Calculated properties

| compound | space group | system | theory | remark | result | lab value |
|---|---|---|---|---|---|---|
| Bi2Te3 | P21/m, #11 | - | HSE06 | - | theoretical band gap 1.12 eV | Bi2Te3 (tellurobismuthite, R-3m): band gap 0.15 eV |
| TbOBr | R-3m, #166 | (0001)-oriented surface | band alignment (HSE06, as a correction to r2SCAN+rVV10) | 4f levels left out | limiting barrier from GaAs by HSE06 -0.68 eV; barrier for holes from GaAs by HSE06 at the most stable face 2.83 eV; barrier for electrons from GaAs by HSE06 at the most stable face -0.68 eV | - |
| WIn6O12 | R-3, #148 | carriers: electrons | HSE06 with spin-orbit coupling where it matters, over all directions | - | mean electron mass 0.29 electron masses | - |
| Cu2Pt3 | R-3m, #166 | - | r2SCAN | - | theoretical band gap 0.00 eV | - |
| ZrMgLi2O4 | I-4m2, #119 | - | HSE06 | - | theoretical band gap 4.71 eV | - |
| ilmenite-type MgGeO3 | R-3 | - | a hybrid's calculation of manganese's light (HSE06 ΔSCF on r2SCAN+U's structure, scaled to measurement) | - | energy of Mn²⁺'s emission 1.824 eV | - |
| RuZnLaSr3O8 | Amm2, #38 | - | HSE06 | - | theoretical band gap 2.57 eV | - |
| NbInO3 | Fd-3m, #227 | (331)-oriented surface | r2SCAN | - | surface energy 0.81 J/m² | - |
| Al2MnSi | P42nm, #102 | (100)-oriented surface, spin-unpolarized | r2SCAN | - | ionization potential 4.25 eV | - |
| Ca3Sr5Si4 | Pm, #6 | - | the study of doping limits (r2SCAN, against HSE06's band edges) | - | n-type doping limit below the conduction-band bottom -0.56 eV; p-type doping limit above the valence-band top -0.10 eV | - |
| Bi2OS2 | P4/nmm, #129 | - | the single-layer tool (HSE06, on r2SCAN+rVV10's structure) | - | band gap of a free layer in HSE06 1.31 eV | - |
| Pt2Fe3 | I4/mmm, #139 | (105)-oriented surface | r2SCAN | - | adsorption energy of whole H2S in r2SCAN -0.62 eV | - |
| In2CuSc | I4/mmm, #139 | (001)-oriented surface | r2SCAN+rVV10 | - | surface energy 1.12 J/m² | - |
| h-BN | P63/mmc, #194 | cobalt at the boron position | the study of a defect (r2SCAN+rVV10, along one configuration coordinate) | - | width of the defect's emission band at half its height, at 300 K 0.52 eV; defect's Huang-Rhys factor 3.7 | - |
| Cu2MgCa2 | C2/c, #15 | (201)-oriented surface | r2SCAN | - | work function 2.96 eV | - |
| Ca2MgB2O6 | C2/m, #12 | - | HSE06 | - | theoretical band gap 6.24 eV | - |